Simulation summary

r2SCAN meta-GGA run on Ca6MnN5 (P6_3/mcm, hexagonal) finished: volume = 17.0 Å³/atom
r2SCAN meta-GGA run on beta-LaB5O9 finished: volume = 9.9 Å³/atom; vs experimental value: volume = 9.90 Å³/atom (diffraction)
r2SCAN meta-GGA run on Bi12NbO20 (I23) finished: volume = 16.6 Å³/atom
r2SCAN meta-GGA run on orthorhombic AgGaS2 finished: volume = 21.6 Å³/atom; vs experimental value: AgGaS2 (I-42d): volume = 21.15 Å³/atom (diffraction)
r²SCAN+rVV10 run on NbOI2 (C2, monoclinic) finished: volume = 27.1 Å³/atom
r2SCAN meta-GGA run on Ba3LaInO6 (R-3c) finished: volume = 17.8 Å³/atom
r²SCAN+rVV10 run on Cs2ZrSe3 (Cmcm, orthorhombic) finished: volume = 36.8 Å³/atom
r2SCAN meta-GGA run on La2AlN3 (C2/c) finished: volume = 15.3 Å³/atom
r2SCAN meta-GGA run on TeO2 (C2, monoclinic) finished: volume = 15.9 Å³/atom; vs experimental value: TeO2 (P41212): volume = 14.66 Å³/atom (diffraction)
r2SCAN meta-GGA run on Ba3Te4O11 (P-1, triclinic) finished: volume = 18.7 Å³/atom; vs experimental value: volume = 18.23 Å³/atom (diffraction)
r2SCAN meta-GGA run on Li3BP2O8 (P-1, triclinic) finished: volume = 10.0 Å³/atom; vs experimental value: volume = 9.97 Å³/atom (293 K, diffraction)
r²SCAN+U run on CrSnO4 (C2/m, monoclinic) finished: volume = 10.8 Å³/atom
r2SCAN meta-GGA run on Ba3Zr2TiO9 (P-3m1) finished: volume = 14.1 Å³/atom
r2SCAN meta-GGA run on BaAlH5 (Pna2_1, orthorhombic) finished: volume = 11.7 Å³/atom
r²SCAN+rVV10 run on PdSb2F12 (P-1, triclinic) finished: volume = 13.7 Å³/atom
r²SCAN+rVV10 run on CdAlBiTe (R3m) finished: volume = 33.0 Å³/atom